Computed values

Calculations on the (1 0 0) face of monoclinic SnSiO₄ in No. 5 (t_film = 5.0 Å) with PBE yield a mean NN distance of 1.743 Å, an extent of the slab's atomic coordinates along the surface normal of 4.604 Å and a minimum atomic pair distance r_min of 1.598 Å.

Calculations on Ca3As2O8 in R-3m with PBEsol yield a cell volume per atom of 12.6 A^3/atom.

With HSE06, we obtain for trigonal HfSiC₂ in No. 156 a calculated maximum bandgap in the neighbourhood of the Fermi energy of 1.596 eV and a calculated highest occupied to lowest unoccupied eigenvalue gap of 1.596 eV.

With r2SCAN, we obtain for LaScO3 in C2/m a cell volume per atom of 14.6 A^3/atom. As measured, LaScO3 (Pnma) has a volume of 13.31 Å³/atom (diffraction).

With PBE+D3(BJ), we obtain for a Te_In⁰ center in rhombohedral InSbTe₃ in No. 160 (35-atom supercell) (remark: doubtful) an electronic density of states near the Fermi level (within about 0.4 eV) of 0.285 states/eV per atom.

Calculations on the (11-20) surface of GaAl2Sb3 in P3m1 (6.6 Å film) with PBE yield a mean NN distance of 2.689 Å, an extent of the slab's atomic coordinates along the surface normal of 4.933 Å and a minimum atomic pair distance r_min of 2.676 Å.

Calculations on a neutral H interstitial in graphite (C) in P63/mmc (48-atom cell) with TPSS (remark: doubtful: the moment doesn't fit the electron count, so bands are partly filled on this k-mesh) yield a cell spin magnetic moment of 0.611 μB and a maximum local spin moment of 0.069 μB.

With SCAN, we obtain for a Mn_Cu center (site 2 of 2) in tetragonal SnZnCu₂S₄ in No. 82 (biaxial ε∥ = -0.8% on (001), 25% Mn) a calculated highest occupied to lowest unoccupied eigenvalue gap of 0.000 eV.

Calculations on tetragonal TiBe₁₂ in No. 139 with LDA yield an electronic density of states near the Fermi level (within about 0.4 eV) of 0.220 states/eV per atom.

Calculations on a film, in (110) orientation, of SnBeP₂ (ca. 10 Å thick, in the ordered crystal's own setting, outermost P sites occupied by As) with PBEsol yield a mean NN distance of 2.247 Å, a z_max − z_min of the atomic positions of 8.469 Å and a minimum distance d_min from a substitution site to any atom in the rest of the slab of 2.184 Å.

Calculations on the (0001) face of rhombohedral Lu₂S₃ in No. 167 (t_film = 9.0 Å) with r2SCAN yield an ionization potential (IP) of 7.43 eV.

With PBEsol, we obtain for the (010) surface of Ge4SSeTe2 in Cm (10.0 Å film) a specific surface energy of 0.35 J m⁻².

With MACE-MPA-0 (machine-learned potential), we obtain for the (1 1 1) face of cubic NiCu₃ in No. 221 (t_film = 4.1 Å) a specific surface energy of 1.40 J m⁻².

With PBEsol, we obtain for Ga substituting for Hg in CsCl-type CaHg in Pm-3m (1 in 16) an electronic density of states near the Fermi level (within about 0.4 eV) of 0.593 states/eV per atom.

Calculations on a Br_Te center in a sheet of Sc₄SSe₃Te₂ (substitution level 1/4) with PBE (remark: doubtful) yield an electron work function of 5.17 eV.

With PBEsol, we obtain for a Ni_Mn⁰ center in tetragonal Ni₃Co₄Mn in No. 115 (32-atom supercell) a mean outward relaxation of the nearest neighbours around the defect of -0.020 Å and a maximum change in position of a host atom of 0.028 Å.

Calculations on the (101̄0) face of trigonal TlCsI₂ in No. 164 (t_film = 18.0 Å) with PBEsol (remark: doubtful: it includes the strain energy of another functional's geometry) yield a specific surface energy of 0.09 J m⁻².

Calculations on Hf substituting for Zr (site 3 of 3) in Zr3WTiC5 in R3m (11.1% Hf) with r2SCAN+SOC (remark: doubtful: the cells may differ in a second way, such as a distortion that only some of them made, so their differences needn't come from the stated change) yield an electronic density of states near the Fermi level (within about 0.4 eV) of 0.204 states/eV per atom.

Calculations on the (112̄0) face of trigonal Al₂BAs₃ in No. 156 (t_film = 9.5 Å) with HSE06@PBE yield an ionization potential (IP) of 5.35 eV.

With PBEsol+U, we obtain for a Sn_Bi center in a sheet of Bi₂MnTe₄ (with 25% tin) (remark: doubtful: the moment doesn't fit the electron count, so bands are partly filled on this k-mesh) a calculated maximum bandgap in the neighbourhood of the Fermi energy of 0.309 eV and a calculated highest occupied to lowest unoccupied eigenvalue gap of 0.000 eV.

With r2SCAN, we obtain for an Oᵢ⁰ center in monoclinic TeSe in No. 5 (Se-rich limit, 36-atom supercell) (remark: doubtful: it includes the strain energy of another functional's geometry) a defect formation enthalpy ΔHf of -0.53 eV.

Calculations on the (0 0 1) face of low cristobalite (SiO₂) (t_film = 5.3 Å) with PBEsol yield a specific surface energy of 2.32 J m⁻². Experimentally, SiO2 (phase not stated) has a mean surface energy of 0.3 J/m².

With PBE+D3(BJ), we obtain for a nanosheet of orthorhombic MoZrS₄ in No. 59 (1L nanosheet) a mean NN distance of 2.450 Å, a z_max − z_min of the atomic positions of 3.206 Å, a cell length a of 3.314 Å and a cell parameter along the b axis of 5.857 Å.

With SevenNet-0 (machine-learned potential), we obtain for monoclinic Ga₂CdZn₂GeO₈ in No. 8 a B0 of 148 GPa.

Calculations on Cd substituting for Al in wurtzite AlN in P63mc (1 in 18) with PBEsol yield a substitution energy of 6.01 eV.

With PET-OMAD-S (machine-learned potential), we obtain for a sheet of In2TeS an E_f of -0.39 eV atom⁻¹.

With WC, we obtain for the (112̄0) face of rhombohedral SnSiGe₂ in No. 160 (H-capped slab of thickness 4.1 Å) an ionization potential (IP) of 4.93 eV.

With PET-OMAD-S (machine-learned potential), we obtain for monoclinic ZrHfO₄ in No. 4 a cell volume per atom of 11.5 A^3/atom.

With PBEsol, we obtain for a nanosheet of Ta₂PdTeS₂Se₃ a calculated energy gap of 0.00 eV.

With PET-OMAD-S (machine-learned potential), we obtain for InGa2Al2P5 in Imm2 a lowest zone-centre optic mode frequency (negative when imaginary) of 59.12 1/cm.

With PBE, we obtain for a sheet of GeBi2Te4 a calculated maximum bandgap in the neighbourhood of the Fermi energy of 0.960 eV and a calculated highest occupied to lowest unoccupied eigenvalue gap of 0.960 eV.

Calculations on a Sb_Zn center in monoclinic ZnCd₂Te₃ in No. 8 (substitution level 1/5) with MACE-MPA-0 (machine-learned potential) yield a substitution energy of 1.90 eV.